First-principles data

LaZnGa (Ima2)
functional: HSE06 hybrid DFT
remark: doubtful: it includes the strain energy of another functional's geometry
energy relative to the Imm2 structure: 7.43 meV/atom

Ag3P11 (Cm), +2% biaxial strain in the (100) plane
functional: r2SCANh
onset of strong absorption (10 per μm): 2.413 eV
reflectance at 589 nm: 33.54 %
refractive index at 589 nm: 3.749
extinction coefficient at 589 nm: 0.101
refractive index at 193 nm: 1.936
extinction coefficient at 193 nm: 2.244

C4H6AuF6N2P (Pa-3), -1% uniaxial strain along [110]
functional: rVV10
uniaxial stress, positive in tension: -0.170 GPa

CaLiGe (P6_3/mmc), on the lattice of CaZnGe
functional: DFT (PBEsol)
density of states within about 0.2 eV of the Fermi level: 0.902 states/eV per atom

Na2LiTiCl6 (P-3m1)
functional: SevenNet-0 (machine-learned potential)
remark: without LO-TO splitting
highest zone-center phonon: 306 cm⁻¹

Ba2IrO4 (I4/mmm)
functional: r2SCAN meta-GGA
volume: 15.3 Å³ per atom

PbSb2O6-type SrSb2O6 (P-31m)
functional: DFT-LDA
remark: doubtful: it includes the strain energy of another functional's geometry
formation energy: -2.23 eV per atom

C40 NbSi2 (P6422)
functional: PET-OMat-S (machine-learned potential)
shear modulus (Hill average): 122.8 GPa
Young's modulus (Hill average): 297.3 GPa
elastic constant C11: 321.4 GPa
elastic constant C12: 72.83 GPa
elastic constant C13: 93.18 GPa
elastic constant C33: 387.9 GPa
measured: shear modulus 153.2 GPa (single crystal, resonant ultrasound spectroscopy), Young's modulus 362 GPa, C11 380.2 GPa (single crystal, resonant ultrasound spectroscopy), C12 75.9 GPa (single crystal, resonant ultrasound spectroscopy), C13 88.3 GPa (single crystal, resonant ultrasound spectroscopy), C33 468 GPa (single crystal, resonant ultrasound spectroscopy)

InAl3Se4 (P6_3mc), on the lattice of InAl3Te4
functional: B1WC
calculated band gap: 1.26 eV

Cs2SiH6 (Fm-3m), +1% uniaxial strain along [001]
functional: HSE06 hybrid DFT
remark: doubtful
hole mass (harmonic mean over directions): 1.942 m_e

Sn2Si5C4Ge3 (R3m)
functional: TM
remark: doubtful: it includes the strain energy of another functional's geometry
formation energy: 0.31 eV per atom

C22H8NiO6S12 (P2_1/c), at 3 GPa
functional: r2SCAN+D3(BJ)
longest distance from C to its first shell of neighbours: 1.455 Å
change in volume: -12.50 %

Ti3Ru4Zn (R-3m)
functional: PET-OMat-S (machine-learned potential)
formation energy: -0.57 eV per atom

NbTa5Mo6 (Immm)
functional: r2SCAN+SOC
density of states within about 0.4 eV of the Fermi level: 0.726 states/eV per atom

Ag3CuBr8 (R-3m), at 4 GPa
functional: BLYP
density of states within about 0.4 eV of the Fermi level: 0.880 states/eV per atom

C34H42N6NiS4 (P-1), at 2 GPa
functional: r2SCAN+D3(BJ)
remark: without LO-TO splitting
highest zone-center phonon: 3244 cm⁻¹

C4H6N2Te2Pb (Pmmn), at 1 GPa
functional: GW (G0W0 from HSE06)
calculated band gap: 3.40 eV

Pd2PtCd2S8 (C2/m)
functional: DFT (PBEsol)
volume: 19.9 Å³ per atom

lead(IV) sulfide (P6_3mc)
functional: GW (G0W0 from HSE06)
calculated band gap: 0.60 eV

Lu6PtIn2 (P-62m)
functional: PET-OMat-S (machine-learned potential)
bulk modulus: 57 GPa

FeRhNi4 (Amm2), +1% biaxial strain in the (001) plane
functional: r2SCAN meta-GGA
density of states within about 0.2 eV of the Fermi level: 0.763 states/eV per atom
spin polarisation near the Fermi level: -68.83 %
largest spin moment on one atom: 3.117 μB

OsCl4 (Cmmm), +1% biaxial strain in the (001) plane
functional: BEEF-vdW
calculated band gap: 0.71 eV

MoTlOF2 (Imma), Imma order
functional: PBEsol+DMFT
largest lasting moment of a d shell in the paramagnet: 0.872 μB
largest instantaneous moment of a d shell: 1.887 μB
mass enhancement of the quasiparticles: 2.089

BaSrIn4O8 (P-31m)
functional: DD-r2SCANH
calculated band gap: 3.63 eV

La2Pt2Pd2P3 (I-4m2)
functional: r2SCAN meta-GGA
density of states within about 0.2 eV of the Fermi level: 0.222 states/eV per atom

Sn2Cd6S7Se (P3m1)
functional: r2SCAN meta-GGA
median energy of the optical transitions: 5.075 eV

Ba2ZnF6 (I4/mmm)
functional: HSE06 hybrid DFT
volume: 15.4 Å³ per atom

Zn2CdS3 (Cmc2_1)
functional: DFT (PBEsol)
volume: 20.9 Å³ per atom

YPtP (P-6m2)
functional: LAK
formation energy: -1.47 eV per atom

NiPt2Cu4 (R3m)
functional: r2SCAN meta-GGA
density of states within about 0.2 eV of the Fermi level: 0.525 states/eV per atom
spin polarisation near the Fermi level: -31.71 %
largest spin moment on one atom: 0.921 μB

Ru2Hf2C3 (C2/m)
functional: r2SCAN meta-GGA
density: 11.37 g/cm³
mean distance to the nearest neighbour: 2.109 Å
lattice constant a: 10.62 Å
lattice constant b: 3.231 Å
lattice constant c: 5.340 Å
β of the conventional cell: 108.3 °

Cs2Cu2Cd2Se3S (Cm)
functional: LMBJ
calculated smallest direct gap: 2.378 eV